CsGaBi(001) surface (space group P4/nmm) / r2SCAN+rVV10 / surface energy γ 0.1 J m⁻²
Sn3As2Te6 (space group R-3m) / r2SCAN+rVV10 / formation energy -0.1 eV atom⁻¹
LaGe2 (space group Cmmm) / r2SCAN / formation energy -0.7 eV atom⁻¹
Ba8Nb7O24 (space group P3m1), (0001) surface / r2SCAN / surface energy γ 0.5 J m⁻²
V6O13 (space group C2/m) / r2SCAN (remark: the magnetic order is undecided) / largest atom-resolved magnetic moment 0.75 μB / saturation magnetization 0.22 T / abs((N_↑ − N_↓)/(N_↑ + N_↓)) at EF 100 % / energy of the lowest non-ferromagnetic order relative to the ferromagnetic state 1 meV per magnetic atom
FePt (space group R-3m) / r2SCAN / cell volume per atom 14 Å^3/atom [experiment: FePt (P4/mmm): volume = 13.80 Å³/atom (diffraction)]
Ba7ZnTa16O48 (space group Cm) / B3LYP / formation energy -3.2 eV atom⁻¹
SrCaO2 (space group R-3m) / HSE06 / theoretical Eg^dir 5.19 eV / theoretical band gap with SOC 4.93 eV / calculated density 4.30 g/cc / signed distance to the hull of all other phases (positive above) 27 meV atom⁻¹
CdAlSbTe (space group R3m) / r2SCAN+rVV10 / particle flatness (Wulff model) 1 / ⟨γ⟩_Wulff 0.54 J m⁻²
SrCa5O6 (space group C2/m) / LDA / formation energy -3.3 eV atom⁻¹
Y4GaN3 (space group P6_3/mmc) / HSE06 / theoretical band gap 0.0 eV
Ho8CoCu8Pb7 (space group Fmm2) / r2SCAN (remark: 4f moments left out; the magnetic order is undecided) / largest atom-resolved magnetic moment 1.30 μB / saturation magnetization 0.01 T / abs((N_↑ − N_↓)/(N_↑ + N_↓)) at EF 3 % / energy of the lowest non-ferromagnetic order relative to the ferromagnetic state 2 meV per magnetic atom
RhV2S4 (space group C2/m) / r2SCAN+rVV10 / energy cost of the most favourable interchange of two atoms of different species 0.20 eV
wolframite-type MnMoO4(010) surface (space group P2/c) / r2SCAN+rVV10 / EA (semi-local DFT) 4.25 eV / VBM depth below vacuum (semi-local functional) 5.39 eV
Ba2CoO4 (space group P2_1/c) / r2SCAN+U / formation energy -2.3 eV atom⁻¹
NaCaYCdF8 (space group Pmmm), ion: F, by: vacancy, directions: 3 / a search for hops corrected in HSE06 (with a learned potential, which alone relaxed some or all structures) (remark: here with no correction for the supercell's size) / V_F diffusion barrier E_mig for transport in all three directions at the HSE06 level 0.681 eV
Lu4HfN5(110) surface (space group I4/mmm) / r2SCAN / work function 2.0 eV
Nb4Al2C (space group Fd-3m) / r2SCAN / shear modulus 102 GPa / Young's modulus 260 GPa
HoAu3(NO2)4(NO3)16 (space group P-1), (11-1) surface / r2SCAN+rVV10 (remark: may be polar) / surface energy γ 0.3 J m⁻²
orthorhombic I (space group Cmce) / HSE06 / theoretical band gap 1.7 eV [experiment: band gap = 1.3 eV]
chalcopyrite AgGaSe2 / HSE06 with spin-orbit coupling / theoretical band gap 1.3 eV [experiment: band gap = 1.8 eV (chalcopyrite, 298 K)]
Tl2Pd3S4 (space group Fmmm) / r2SCAN+rVV10 / magnetic moment 0.0 μB per atom
Zr2PbN (space group P6_3/mmc) / r2SCAN+rVV10 / shear modulus 66 GPa / Young's modulus 171 GPa
SrZrTeO6 (space group P312) / r2SCAN / formation energy -2.5 eV atom⁻¹
Y2ZrN3 (space group P-3m1) / r2SCAN / contribution of {0001} to the surface area of the equilibrium crystal shape (ECS) 0.0 %
Al4SnBi2Te (space group I-42m) / r2SCAN+rVV10 / bulk modulus B0 47 GPa
V3Mn2Ru (space group P4/mmm), (203) surface / r2SCAN / work function 4.0 eV
ZnTiTa2O8(11-1) surface (space group P2) / r2SCAN (remark: may be polar) / surface energy γ 1.3 J m⁻²
HfV2O6(110) surface (space group Pbcn), on: cation / r2SCAN+U / E_ads (CO, metal/metalloid ion site) -0.73 eV / E_ads (H2O, metal/metalloid ion site) -1.41 eV / adsorption energy difference (CO minus H2O) at a metal or metalloid cation site 0.69 eV
RbK2OCl (space group P4/mbm) / HSE06 / theoretical band gap 2.3 eV
Ca2Au6Sb (space group P-3m1) / r2SCAN / magnetic moment 0.0 μB per atom
α-CuV2O6(01-1) surface / r2SCAN+rVV10 / surface energy γ 0.7 J m⁻²